crystal; symmetry; case; theory; remark; result; expt.
Mn2Fe2InGa3; Fmmm, no. 69; -; PBEsol; not the ground state; "density 8.462 g/cm³; average nearest-neighbor distance ⟨dNN⟩ 2.649 Å; lattice parameter a 7.447 Å; lattice parameter b 7.537 Å; lattice constant c 7.629 Å; mean Ga–neighbor distance (12 nearest neighbors) 2.665 Å"; -
CuAuCdSiTe4; I-4; -; r2SCAN; -; "reciprocal of the direction-averaged inverse hole effective mass 0.129 mₑ; ω_max(Γ) of the simulation cell 339.1 cm^-1; alloy formation enthalpy from the I-42m parent compounds Cu2CdSiTe4 and Au2CdSiTe4 -1.230 meV per atom"; -
SiGe4C; P3m1, no. 156; at p = 4.5 GPa; PBEsol; -; density of electronic states g(E) within roughly 0.2 eV on either side of the Fermi level 0.120 states/eV per atom; -
Ca2PtSn; P4/mmm, no. 123; -; PBEsol; -; "(ρλ)_c 29.08 10⁻¹⁶ Ω m²; isotropic Poisson ratio (VRH) 0.281; longitudinal sound velocity vl (polycrystalline) 3.604 km s⁻¹; polycrystalline transverse sound velocity 1.990 km s⁻¹; Debye temperature ΘD from the average sound velocity 229.9 K"; -
RuSi2Al6; P-62m, no. 189; -; HSE06; -; density of electronic states g(E) within roughly 0.2 eV on either side of the Fermi level 0.235 states/eV per atom; -
Ga2AlB2N5; Imm2, no. 44; at p = 4 GPa; r2SCAN+rVV10; -; "longest Al bond length in the first coordination shell 1.868 Å; volume change -1.518 %"; -
MgCd2Hg3Te6; P3m1, no. 156; -; HISS; -; calculated bandgap 0.9 eV; -
MgZn3Se3Te; P3m1, no. 156; -; MS1; -; reciprocal of the direction-averaged inverse hole effective mass 0.306 mₑ; -
Ba3Au2Hg2As4; P-3m1, no. 164; -; MACE-MPA-0 (machine-learned potential); -; ΔHf -0.7 eV/atom; -
Y2AgAuTe; P-6m2, no. 187; at p = 6 GPa; TM; -; atomic volume 24 Å^3/atom; -
In2AlGaS2Se2; Pm, no. 6; -; r2SCAN+rVV10; doubtful: it includes the strain energy of another functional's geometry; alloy formation enthalpy from the Pm parent compounds InGaSSe and InAlSSe 3.683 meV per atom; -
Hf2CoN; Cmcm, no. 63; -; PBEsol; -; ΔHf -1.0 eV/atom; -
Ba2H3Br; P-3m1, no. 164; -; r2SCAN; -; "lattice parameter a 4.457 Å; lattice constant c 7.623 Å; density 4.528 g/cm³; average nearest-neighbor distance ⟨dNN⟩ 2.777 Å; mean Ba–neighbor distance (7 nearest neighbors) 2.769 Å"; a = 4.449, c = 7.545 Å (diffraction)
Na2Li4AcScP4; C2/m; -; PBEsol; -; calculated bandgap 0.5 eV; -
ScCo2Al; Fm-3m, no. 225; -; HSE06; doubtful: the run may have ended in a false, metastable or unconverged electronic or spin state; atomic volume 13 Å^3/atom; -
MgHg2S3; P3m1, no. 156; -; PET-OMAD-S (machine-learned potential); -; "Voigt–Reuss–Hill shear modulus 14.32 GPa; polycrystalline Young's modulus (Hill) 39.69 GPa; elastic stiffness c11 78.94 GPa; elastic stiffness c12 53.18 GPa; elastic stiffness c13 42.73 GPa; elastic stiffness c33 85.79 GPa"; -